At the r2SCAN+rVV10 level, N8O16TcAs7F48 (P1) (remark: the magnetic order is undecided) shows a site magnetic moment (max.) of 1.06 μB, a μ_0M_s of 0.02 T and a magnetic energy difference ΔE = E_other − E_FM (lowest-energy other order) of 0.0 meV per magnetic atom.

At the r2SCAN+rVV10 level, V2NbTe6 (C2/m) shows a site magnetic moment (max.) of 1.67 μB, a μ_0M_s of 0.00 T, an absolute DOS spin polarization at E_F of 0.00 % and a magnetic energy difference ΔE = E_other − E_FM (lowest-energy other order) of -15 meV per magnetic atom.

At the DFT (r2SCAN) level, MnNbGe (P-62m) shows a site magnetic moment (max.) of 3.28 μB, a μ_0M_s of 0.00 T, an absolute DOS spin polarization at E_F of 0.00 % and a magnetic energy difference ΔE = E_other − E_FM (lowest-energy other order) of -38 meV per magnetic atom.

According to r2SCAN+U, Cr8InSc7Te8O48 (P-1) has a site magnetic moment (max.) of 2.41 μB, a μ_0M_s of 0.00 T and a magnetic energy difference ΔE = E_other − E_FM (lowest-energy other order) of -6 meV per magnetic atom.

According to DFT (r2SCAN), AlMn8Zr2Hf (P3m1) has a site magnetic moment (max.) of 3.23 μB, a μ_0M_s of 0.00 T, an absolute DOS spin polarization at E_F of 0.00 % and a magnetic energy difference ΔE = E_other − E_FM (lowest-energy other order) of -205 meV per magnetic atom.

At the r2SCAN+U level, FeMnY2O6 (P2_1/c) shows a site magnetic moment (max.) of 3.94 μB and a magnetic energy difference ΔE = E_other − E_FM (lowest-energy other order) of -73 meV per magnetic atom.

According to DFT (r2SCAN), Y2IrO6 (P321) has a site magnetic moment (max.) of 1.18 μB, a μ_0M_s of 0.00 T and a magnetic energy difference ΔE = E_other − E_FM (lowest-energy other order) of -33 meV per magnetic atom.

Measurements on Ni3V2O8 (Cmce) find an ordered moment of 2.4 μB (single crystal, for Ni, 0.1 K, single-crystal neutron diffraction). According to r2SCAN+U, nickel orthovanadate (Cmce) (remark: the magnetic order is undecided) has a site magnetic moment (max.) of 1.68 μB, a μ_0M_s of 0.17 T and a magnetic energy difference ΔE = E_other − E_FM (lowest-energy other order) of 0.0 meV per magnetic atom.

According to DFT (r2SCAN), IrNi4Zr (F-43m) has a site magnetic moment (max.) of 0.44 μB, a μ_0M_s of 0.26 T, an absolute DOS spin polarization at E_F of 33 % and a magnetic energy difference ΔE = E_other − E_FM (lowest-energy other order) of 17 meV per magnetic atom.

At the r2SCAN+rVV10 level, IrInO4 (P2_1/c) shows a site magnetic moment (max.) of 0.57 μB, a μ_0M_s of 0.00 T, an absolute DOS spin polarization at E_F of 0.00 % and a magnetic energy difference ΔE = E_other − E_FM (lowest-energy other order) of -65 meV per magnetic atom.

At the DFT (r2SCAN) level, Al31Mn (Pm-3m) shows a site magnetic moment (max.) of 3.45 μB, a μ_0M_s of 0.07 T, an absolute DOS spin polarization at E_F of 2 % and a magnetic energy difference ΔE = E_other − E_FM (lowest-energy other order) of 33 meV per magnetic atom.

At the r2SCAN+U level, SrMn3P3O12 (Imma) shows a site magnetic moment (max.) of 4.23 μB, a μ_0M_s of 0.00 T and a magnetic energy difference ΔE = E_other − E_FM (lowest-energy other order) of -1 meV per magnetic atom.

According to DFT (r2SCAN), Pt13Ni3 (Amm2) has a site magnetic moment (max.) of 1.16 μB, a μ_0M_s of 0.34 T, an absolute DOS spin polarization at E_F of 41 % and a magnetic energy difference ΔE = E_other − E_FM (lowest-energy other order) of 7 meV per magnetic atom.

At the DFT (r2SCAN) level, MnV72Ge23N24 (Fmm2) (remark: the magnetic order is undecided) shows a site magnetic moment (max.) of 3.06 μB, a μ_0M_s of 0.01 T and an absolute DOS spin polarization at E_F of 3 %.

According to DFT (r2SCAN), HgCu2Tm2 (P4/mbm) (remark: 4f moments left out) has a site magnetic moment (max.) of 0.02 μB, a μ_0M_s of 0.02 T and an absolute DOS spin polarization at E_F of 0.00 %.

According to DFT (r2SCAN), Mn5Si (C2/m) has a site magnetic moment (max.) of 3.54 μB, a μ_0M_s of 0.00 T and an absolute DOS spin polarization at E_F of 0.00 %.